tetragonal Ta₅Sb₄ (I4/m) by r²SCAN → cell volume per atom 21.1 Å^3/atom [measured: volume = 20.62 Å³/atom (293 K, diffraction)]
monoclinic WReON₃H₂ (Pm) by r²SCAN+rVV10 → cell volume per atom 9.2 Å^3/atom
monoclinic Cs₁₈Br₁₉ (P2/m) by r²SCAN+rVV10 → cell volume per atom 39.0 Å^3/atom
hexagonal TaNi₂Be (P6₃/mmc) by GGA-PBEsol → cell volume per atom 11.9 Å^3/atom
hexagonal SrWN₂ (P6₃/mmc) by r²SCAN → cell volume per atom 12.3 Å^3/atom
tetragonal FeCoB₈ (P4̄m2) by r²SCAN → cell volume per atom 6.7 Å^3/atom
monoclinic Sr₂IrTaO₆ (P2₁/c) by r²SCAN → cell volume per atom 12.6 Å^3/atom
rhombohedral Ra₂Hg (R3̄m), non-spin-polarized by r²SCAN+D4 → cell volume per atom 58.8 Å^3/atom
tetragonal CrPt₅Si (P4/mmm) by r²SCAN → cell volume per atom 15.1 Å^3/atom
triclinic AlPaBr₄Cl₃F (P1) by r²SCAN → cell volume per atom 33.7 Å^3/atom
tetragonal Ti₃CuAu₂ (P4/nmm) by r²SCAN → cell volume per atom 15.9 Å^3/atom
RhTc2O6 (P42/mnm), no spin by r²SCAN → cell volume per atom 10.5 Å^3/atom
LaFe4Sb12 (Im-3) by r²SCAN → cell volume per atom 22.7 Å^3/atom
trigonal Ca₂Hf₇O₁₆ (P3̄1c) by r²SCAN → cell volume per atom 12.2 Å^3/atom [measured: Ca2Hf7O16 (R-3): volume = 12.21 Å³/atom (diffraction)]
cubic NiBeP (F4̄3m) by r²SCAN → cell volume per atom 11.2 Å^3/atom
orthorhombic TaN (Amm2) by r²SCAN → cell volume per atom 11.0 Å^3/atom [measured: TaN (P6/mmm): volume = 11.31 Å³/atom (diffraction)]
RbCd18Zn17Se35Cl (Pm) by HSEsol → cell volume per atom 25.4 Å^3/atom
GaAsO4 (Cmcm) by HSE → cell volume per atom 11.3 Å^3/atom [measured: GaAsO4 (P3121): volume = 13.63 Å³/atom (293 K, diffraction)]
triclinic Mo₇Si₁₅O₄₁(BO₃)(PO₄) (P1) by r²SCAN+U → cell volume per atom 11.9 Å^3/atom
Pb2HfO4 (P42/mbc) by r²SCAN → cell volume per atom 18.0 Å^3/atom
monoclinic Pd₅Cd (C2/m) by r²SCAN → cell volume per atom 15.6 Å^3/atom
monoclinic LiNb₆O₁₂ (P2₁/c) by r²SCANh → cell volume per atom 11.3 Å^3/atom
monoclinic SnTa₂O₆ (C2) by r²SCAN → cell volume per atom 14.7 Å^3/atom [measured: SnTa2O6 (Cc): volume = 12.85 Å³/atom (diffraction)]
Pb3GeO5 (Pmc21) by r²SCAN → cell volume per atom 16.3 Å^3/atom [measured: Pb3GeO5 (P21): volume = 16.69 Å³/atom (diffraction)]
cubic Zr₃In (Pm3̄m) by r²SCAN → cell volume per atom 22.3 Å^3/atom [measured: volume = 22.18 Å³/atom (diffraction)]
tetragonal Hf₂ZrO₆ (P4₂/nmc) by HSE → cell volume per atom 11.1 Å^3/atom
tetragonal Mg₃Sb₂O₈ (I4̄2d) by r²SCAN → cell volume per atom 12.3 Å^3/atom
CdIn2Zr2S8 (Imm2) by r²SCAN+rVV10 → cell volume per atom 23.5 Å^3/atom
tetragonal LiTa₂Ru₃ (P4/mmm) by GGA-PBEsol → cell volume per atom 14.4 Å^3/atom
orthorhombic CsSmMgSe₃ (Cmcm) by r²SCAN → cell volume per atom 32.9 Å^3/atom
tetragonal PbSn₄O₁₀ (P4₂/mnm) by r²SCAN+rVV10 → cell volume per atom 12.4 Å^3/atom
orthorhombic Co₃Ni₂Ir (Amm2) by r²SCAN → cell volume per atom 11.4 Å^3/atom